First-principles data

Crystal	Space group	System	Theory	Result	observed
B3 magnesium selenide	-	-	r2SCAN	lattice constant a 5.939 Å; density 3.275 g/cm³; mean distance to the nearest neighbour 2.571 Å; mean distance from Mg to its 4 nearest neighbours 2.571 Å	MgSe (cubic): density 4.2 g/cm³
ordered Ga0.2Al0.8P	#82	-	r2SCAN	lattice constant a 8.647 Å; lattice constant c 5.468 Å; density 2.701 g/cm³; mean distance to the nearest neighbour 2.367 Å; shortest distance from Ga to its first shell of neighbours 2.369 Å; longest distance from Ga to its first shell of neighbours 2.369 Å	-
ordered In0.5Ga0.5Te	#140	-	PBEsol	lattice constant a 8.264 Å; lattice constant c 6.678 Å; density 6.405 g/cm³; mean distance to the nearest neighbour 2.826 Å; shortest distance from Ga to its first shell of neighbours 2.655 Å; longest distance from Ga to its first shell of neighbours 2.655 Å	-
PdTa4	#69	-	r2SCAN	lattice constant a 3.414 Å; lattice constant b 4.546 Å; lattice constant c 22.32 Å; density 15.91 g/cm³; mean distance to the nearest neighbour 2.779 Å	-
Mg2C3	C2/m	+3% biaxial strain in the (100) plane	HSE06	lattice constant a 4.663 Å; lattice constant b 4.806 Å; lattice constant c 5.157 Å; density 2.522 g/cm³; mean distance to the nearest neighbour 1.689 Å; shortest distance from C to its first shell of neighbours 1.321 Å	Mg2C3 (C2/m): a = 4.831, b = 4.7 Å (synchrotron powder X-ray diffraction, on the paper's own axes); unstrained Mg2C3 (β, monoclinic, C2/m): density 2.58 g/cm³
AgAu5	#189	-	r2SCAN	lattice constant a 5.001 Å; lattice constant c 4.852 Å; density 17.26 g/cm³; mean distance to the nearest neighbour 2.887 Å	-
HfZnN2	#156	-	r2SCAN	lattice constant a 3.239 Å; lattice constant c 5.280 Å; density 9.410 g/cm³; mean distance to the nearest neighbour 2.029 Å; shortest distance from Zn to another atom 1.934 Å	-
Zn4Si3GeN8	#1	under 6 GPa	r2SCAN	lattice constant a 5.018 Å; lattice constant b 5.237 Å; lattice constant c 6.239 Å; density 5.372 g/cm³; mean distance to the nearest neighbour 1.806 Å; shortest distance from Si to its first shell of neighbours 1.727 Å	-